At the GFN1-xTB (tight binding) level, hexagonal ZrMoS4 in P-6m2 (+3% biaxial strain in the (0001) plane) (remark: doubtful: it relaxed to a cell whose proportions differ from the given one's by over 8%) shows a volume of 20.4 Å³ per atom.

According to GFN1-xTB (tight binding), trigonal ordered TiS1.25Se0.75 in P3m1 (remark: doubtful: it relaxed to a cell whose proportions differ from the given one's by over 8%) has a volume of 17.8 Å³ per atom.

According to rVV10, tetragonal CsLiCdF4 in P4/mmm has a volume of 19.9 Å³ per atom.

According to GFN1-xTB (tight binding), orthorhombic ordered Sn0.2Si0.8C in Imm2 has a volume of 11.6 Å³ per atom.

At the LDA level, rhombohedral WRe3S4Te4 in R3m shows a volume of 20.7 Å³ per atom.

At the SevenNet-0 (machine-learned potential) level, rhombohedral bismuth iron oxide in R3c (-1.2% biaxial strain in the (0001) plane) shows a volume of 12.7 Å³ per atom. Measurements on unstrained BiFeO3 (R3c) find a volume of 12.46 Å³/atom (298 K, diffraction).

At the PET-MAD-S 1.6 (machine-learned potential) level, hexagonal AuPbO2 in P63/mmc (+0.8% uniaxial strain along [0001]) shows a volume of 18.1 Å³ per atom.

According to PBE, orthorhombic YScIn2N4 in Pmmm has a volume of 13.3 Å³ per atom.

According to SevenNet-0 (machine-learned potential), monoclinic caesium hydrogen sulphate (-1.6% uniaxial strain along [100]) has a volume of 17.4 Å³ per atom. Measurements on unstrained CsHSO4 (P21/c) find a volume of 16.34 Å³/atom (diffraction).

According to PBEsol, chalcopyrite-type zinc tin antimonide (at 4 GPa) has a volume of 28.9 Å³ per atom.

According to PET-OMAD-S (machine-learned potential), Li2La2Ti3O10 in I4/mmm (at 4 GPa) has a volume of 11.0 Å³ per atom.

According to PBEsol, orthorhombic K3TaNb2O9 in Cmmm (-0.5% uniaxial strain along [010]) has a volume of 12.7 Å³ per atom.

At the PBE+U level, trigonal V2Mo4TlO17 in P-3m1 shows a volume of 15.6 Å³ per atom.

According to MACE-MPA-0 (machine-learned potential), Li2MnNbO4 in Imma (+0.75% biaxial strain in the (010) plane) has a volume of 10.6 Å³ per atom.

According to PET-MAD-S 1.6 (machine-learned potential), tetragonal TaNb2Ru9 in P4/mmm (-0.8% uniaxial strain along [110]) has a volume of 14.5 Å³ per atom.

At the PBEsol level, InGaAl2N4 in Pm (+1.5% biaxial strain in the (010) plane) shows a volume of 12.1 Å³ per atom.

According to PBEsol+D3(BJ), GaAlBi2 in P3m1 has a volume of 30.7 Å³ per atom.

According to optB88-vdW, NbSbBr in R3m has a volume of 25.5 Å³ per atom.

According to r2SCAN, rhombohedral Sc3GaO6 in R3 (+1.5% biaxial strain in the (11-20) plane) has a volume of 11.4 Å³ per atom.

According to PBEsol, orthorhombic V2HfTa2C5 in Immm (-1.6% biaxial strain in the (010) plane) has a volume of 10.1 Å³ per atom.

According to rigid-ion Morse (force field), trigonal ordered Mg0.5Zn0.5O in P3m1 (P3m1 order with 38% unlike pairs) has a volume of 11.8 Å³ per atom.

According to LAK, tetragonal ordered Cu2Sb0.5As0.5 in P4mm (+2.25% biaxial strain in the (001) plane) has a volume of 16.5 Å³ per atom.

According to PET-OMAD-S (machine-learned potential), trigonal Cd5ZnS5Se in P3m1 (at 0.5 GPa) has a volume of 24.2 Å³ per atom.

According to PBE, orthorhombic barium dioxide in Pnma (at 1.5 GPa) has a volume of 16.8 Å³ per atom. In experiments on BaO2 (I4/mmm) at ambient pressure, the volume is 16.33 Å³/atom (diffraction).

According to PET-MAD-S 1.6 (machine-learned potential), orthorhombic ZrTiTa2Si2 in Amm2 (at 6 GPa) has a volume of 16.1 Å³ per atom.

According to rev-vdW-DF2, orthorhombic Al3B5N8 in Amm2 has a volume of 10.9 Å³ per atom.

According to PBEsol, hexagonal RuCrCN in P63mc (at 7.5 GPa) has a volume of 8.7 Å³ per atom.

According to PBE, vanadium aluminium carbide MAX phase in P63/mmc has a volume of 12.0 Å³ per atom.

According to r2SCAN+rVV10, orthorhombic ordered GaP0.25As0.75 in Amm2 (+3% biaxial strain in the (001) plane) has a volume of 22.6 Å³ per atom.

According to PBEsol, tetragonal Rb3TaO8 in I-42m has a volume of 16.5 Å³ per atom. Experiment gives it a volume of 16.76 Å³/atom (diffraction).

According to PET-MAD-S 1.6 (machine-learned potential), Ti2TaNbRu4 in Pmmm has a volume of 15.3 Å³ per atom.

At the PBE level, MnP-type palladium monogermanide shows a volume of 16.6 Å³ per atom. As measured, it has a volume of 15.75 Å³/atom (diffraction).